Simulation summary

beta-Y2Si2O7, (110) facet, 10.7 Å thick; PBEsol; conduction band minimum below the vacuum level 2.09 eV
AlInGa10Te10Se2, sheet; PBE (remark: doubtful); valence band maximum below the vacuum level 5.25 eV
quartz-type GeO2; r²SCAN; crystallographic density D_x 4.257 g cm⁻³; average nearest-neighbor distance 1.746 Å; unit-cell edge length a 4.989 Å; lattice constant c 5.681 Å; mean bond length at the Ge site for 4-fold coordination 1.749 Å [expt.: density 4.28 g/cm³ (hexagonal quartz-like), a = 4.982, c = 5.659 Å (hexagonal)]
HfSeTe (No. 156); PW91 (remark: doubtful: it includes the strain energy of another functional's geometry); enthalpy of formation -1.07 eV per atom
MoSSe (No. 187), neutral Se on the Mo site (next to 6 S), +0.8% biaxial strain in the (0001) plane, 24-atom supercell; PBE+D3(BJ); average outward breathing displacement of the defect's nearest neighbours 0.090 Å; largest displacement magnitude among host-lattice atoms 0.129 Å
8H-ZnS, N atom occupying a S lattice site (site 4 of 4), 4.17% N doping; PBEsol; unit-cell edge length a 3.762 Å; lattice constant c 24.62 Å; average nearest-neighbor distance at the 4-coordinate dopant site 1.962 Å; change in cell volume per atom -2.106 %
ZnAsS (No. 62); r²SCAN; unit-cell edge length a 12.35 Å; cell length b 3.683 Å; lattice constant c 5.971 Å; crystallographic density D_x 4.217 g cm⁻³; average nearest-neighbor distance 2.323 Å; minimum interatomic distance 2.282 Å
CuSe (No. 216), (110) facet, 3.8 Å thick; PBEsol; work function 5.67 eV
In2Al2N3P (Cm), (010) surface, 7.0 Å film; HSE06; theoretical direct band gap 2.070 eV
ordered W0.5Mo0.5S2 (No. 160), As atom occupying a S lattice site (site 3 of 4), +1% (0001) epitaxial strain, dopant fraction 1/16; PBE+D3(BJ); ΔE_sub 2.03 eV
D019 Ti3Ga (P63/mmc), neutral Ti vacancy, 24-atom cell; r²SCAN; average outward breathing displacement of the defect's nearest neighbours -0.037 Å; largest displacement magnitude among host-lattice atoms 0.172 Å
orthorhombic GeS (No. 62), sheet, 1-layer slab; rev-vdW-DF2; valence band maximum below the vacuum level 5.11 eV [expt.: GeS (orthorhombic (GeS-type, Pnma)): ionisation energy 5.7 eV (photoemission)]
rock-salt HfC (Fm-3m), (001) surface, 9.3 Å film; PBEsol; average nearest-neighbor distance 2.257 Å; film thickness t from the outermost nuclear positions 6.933 Å; minimum interatomic distance 2.214 Å
CuPt-ordered In0.5Ga0.5Sb (No. 160); PBEsol; enthalpy of formation -0.09 eV per atom
TiVSi4 (No. 38), (010) facet, 7.0 Å thick; PBE; average nearest-neighbor distance 2.454 Å; film thickness t from the outermost nuclear positions 5.657 Å; minimum interatomic distance 2.376 Å
Li6SbBi (No. 166), neutral missing Li atom (next to 1 Bi, 10 Li and 3 Sb), in-plane biaxial strain of -0.5%, (0001) orientation (pseudocubic {111}), 32-atom simulation cell, elemental phases as reference; PBEsol; defect formation enthalpy ΔH_f 1.04 eV
wurtzite InSb; revTPSS; theoretical energy band gap 0.00 eV [expt.: InSb (sphalerite, F-43m): band gap 0.17 eV (300 K, direct)]
Sr4Al6O13 (No. 217); PBEsol; enthalpy of formation -3.05 eV per atom
Zn6TeS2Se3 (No. 5), (100) facet, 11.9 Å thick; RPBE (remark: doubtful: it includes the strain energy of another functional's geometry); surface formation energy 0.33 J/m^2
NbC, (001) film, thickness ≈ 11 Å, Mo substituted for the outermost Nb; PBEsol; work function 4.39 eV
ordered ZnSe0.75Te0.25 (No. 156); r²SCAN; unit-cell edge length a 4.082 Å; lattice constant c 13.40 Å
CrSiTe3, sheet; LDA; valence band maximum below the vacuum level 5.31 eV
KMgBi, (100) film, about 7 Å thick (on the ordered crystal's own axes), with Hg for the outermost K; r²SCAN; mean density of states in a window of roughly ±0.2 eV centred on E_F 0.640 states/eV per atom
Ge3Si3N8 (Imm2); HSE06; theoretical energy band gap 3.34 eV